r2SCAN+U gives the bismuth gallium vanadium oxide BiGa8V7O24 in No. 164 a density of 5.87 g/cm³ and an energy above competing phases of 72 meV/atom.
r2SCAN gives the (3 1 1) facet of spinel magnesium thioaluminate a surface energy of 0.70 J/m².
the study of doping limits (r2SCAN, against HSE06's band edges) predicts that α-zinc pyrovanadate has a n-type doping limit below the conduction-band bottom of -0.04 eV, a p-type doping limit above the valence-band top of 1.47 eV and a lower doping limit of -0.04 eV.
HSE06 gives the cesium tantalum oxide Cs3TaO4 in No. 62 a calculated least direct gap of 5.16 eV.
r2SCANh predicts that In2GeSe4 in No. 12 has a calculated band gap of 0.70 eV.
r2SCAN gives Zn7PtO16 in No. 148 a volume of 9.9 Å³ per atom.
r2SCAN gives Mg2CdWO6 in R3 a volume of 11.3 Å³ per atom.
r2SCAN gives Hf3C2N in No. 164 a shear modulus of 201 GPa and a Young's modulus of 479 GPa.
HSE06 gives InGa7O12 in P-1 a calculated band gap with spin-orbit coupling of 3.94 eV.
r2SCAN+rVV10 gives LaSbO4 (lanthanum orthoantimonate) in No. 14 a calculated least direct gap of 3.11 eV.
PBE0 gives SrCaU2O8 in R-3m an energy of formation of -3.40 eV per atom.
r2SCAN gives HfVW intermetallic in No. 74 a net moment of 0.00 μB per atom.
r2SCAN gives C at an interstitial site (C_i) in Ni2GeSi in No. 11 a volume that one added C atom takes up of 10.6 Å³ and a change of the cell's net moment with one C atom added of 0.00 μB.
HSE06 predicts that scheelite-type RbTcO4 in I41/a has a volume of 19.6 Å³ per atom. Experimentally, it has a volume of 18.70 Å³/atom (diffraction).
r2SCAN+rVV10 gives the (0 1 0) facet of rhodium cadmium arsenide RhCd12As23 in No. 1 a surface energy of 0.66 J/m².
r2SCAN gives Ba2Ni5Ge4 in C2/m a volume of 19.1 Å³ per atom.